Computed values

1. Zr₂Ir₃Al₂ in R3̄m, same cell size and shape as Zr₂Ir₃In₂: mBEEF density of states within about 0.2 eV of the Fermi energy 0.316 states/eV per atom
2. Ba₃Sc₂Cu₂O₅S₂ in I4/mmm: PBEsol static k value 24
3. Ca₂TiO₄ in I4/mmm: r2SCAN average volume per atom 12 Å3/atom
4. Mg₂ZnO₃ in Immm, at 4 GPa: HSE06+BSE refractive index n at 589 nm with electron-hole interaction 1.947
5. HfZrS2Te2 in Cm, +2% biaxial strain in the (100) plane: r2SCAN+D3(BJ) min. optical phonon freq. at Γ (imag. as negative) 60.19 cm-1
6. In2Ga3P4As in R3m: HSE06 enthalpy of formation -0.4 eV/atom
7. SnGe₃Se₂STe in Pm: r2SCAN+rVV10 mass density 5.349 g/cc, average distance from each atom to its closest neighbor 2.580 Å, a-axis length 4.752 Å, lattice parameter b 3.901 Å, lattice constant c 10.96 Å, β (conventional cell) 90.82 °
8. HfW₂VC₄ in P4/mmm, same cell size and shape as HfTa₂VC₄: HISS density of states within about 0.2 eV of the Fermi energy 0.340 states/eV per atom
9. Sr₂CdBi₂ in Cmc2₁, same cell size and shape as Sr₂MgBi₂: r2SCAN average distance from each atom to its closest neighbor 3.139 Å, average distance from the Cd site to its 4 nearest neighbors 3.021 Å
10. NbVPd2 in P4/mmm, on the lattice of TaNbPd2: PBEsol (remark: without LO-TO splitting) highest-frequency Γ mode without LO–TO splitting 208 cm-1
11. SrAuF₅ in P1̄: GW (G0W0 from HSE06) calculated bandgap 7.3 eV
12. MgLa₃Y₂ in P4/mmm, uniaxial [110] strain of +1.5%, laterally clamped: MACE-MPA-0 (machine-learned potential) (remark: without LO-TO splitting) highest-frequency Γ mode without LO–TO splitting 187 cm-1
13. HfTi₃Ga₄Sb₄ in I4mm: r2SCAN+rVV10 enthalpy of formation -0.4 eV/atom
14. CdHg₆S₇ in R3m: HISS calculated bandgap 1.0 eV
15. SrRuTeO6 in P312: MACE-MPA-0+D3(BJ) (machine-learned potential) enthalpy of formation -1.8 eV/atom
16. body-centered cubic molybdenum, -0.8% (110) biaxial strain: WC density of states within about 0.2 eV of the Fermi energy 0.634 states/eV per atom, Fermi velocity averaged over the Fermi surface 7.864 10⁵ m/s, polarization-averaged intraband plasma energy 8.716 eV, (ρλ)_avg over directions 5.961 10⁻¹⁶ Ω m² [experiment: Mo (Im-3m): product of resistivity and mean free path = 7.7 10⁻¹⁶ Ω m² (film, 295 K, by Fuchs' model, Fuchs-Sondheimer fit of resistivity against thickness); unstrained Mo (Im-3m): plasma energy = 7.5 eV]
17. Li₃HF₂ in Immm: SevenNet-0 (machine-learned potential) enthalpy of formation -2.0 eV/atom
18. CdZn₄O₅ in I4̄m2: LDA average volume per atom 12 Å3/atom
19. Ba₄SrAu₂S₇O in Cm, -1.5% (100) biaxial strain: HSE06 calculated bandgap 1.2 eV
20. CaYS₂ in P4/mmm: TM enthalpy of formation -2.2 eV/atom
21. Ga₄P₃As in R3̄m, same cell size and shape as In₄P₃As: HSE06 calculated bandgap 0.0 eV [experiment: GaP0.75As0.25 (alloy, F-43m): band gap = 2.12 eV (300 K, indirect, single-crystal epitaxial film, optical measurement)]
22. Mg₂EuAs₂ in P3̄m1, -0.5% (0001) biaxial strain: HSE06 (remark: doubtful) calculated bandgap 1.1 eV
23. RbCoSe₂ in I4̄m2: PBEsol+DMFT largest paramagnetic-state d-shell local moment at long times 0.496 μB, largest unscreened (instantaneous) d-shell local moment 1.589 μB, m*/m_band 1.456
24. In7P2As4Sb in R3m: PET-OMAD-S (machine-learned potential) bulk modulus B_0 54 GPa
25. GaS in Pnnm, +2% uniaxial strain along [100], other dimensions held: r2SCAN average distance from each atom to its closest neighbor 2.320 Å, minimum first-shell coordination distance d_min of S 2.320 Å, distance from S to its farthest first-shell neighbor 2.346 Å
26. TaMoSe₂Te₂ in P3m1, -1.6% (0001) biaxial strain: rVV10 min. optical phonon freq. at Γ (imag. as negative) 19.31 cm-1
27. TlLaHgBr₆ in P312, at 1 GPa: HSE06 a-axis length 7.389 Å, lattice constant c 6.976 Å, mass density 5.151 g/cc, average distance from each atom to its closest neighbor 2.881 Å, average distance from the Tl site to its 6 nearest neighbors 3.279 Å
28. In₃GaAl₂Sb₆ in Pmm2: SevenNet-0 (machine-learned potential) bulk modulus B_0 40 GPa
29. MgIr₂Sn₂ in P3̄m1: PET-OMat-S (machine-learned potential) enthalpy of formation -0.3 eV/atom
30. TiRuPtCu in Pmmm: MACE-MPA-0 (machine-learned potential) Hill shear modulus 87.48 GPa, isotropic Young's modulus in the Voigt–Reuss–Hill (VRH) scheme 231.4 GPa, ν_H 0.323, isotropic aggregate V_P 5.265 km s⁻¹, polycrystalline transverse sound velocity 2.695 km s⁻¹, Debye temperature from elastic constants 372.5 K
31. CdHgS₂ in P4̄m2, 2:2 superlattice: Stillinger-Weber (force field) average volume per atom 25 Å3/atom
32. CaLaAuGa in F4̄3m: vdW-DF-C09 bulk modulus B_0 63 GPa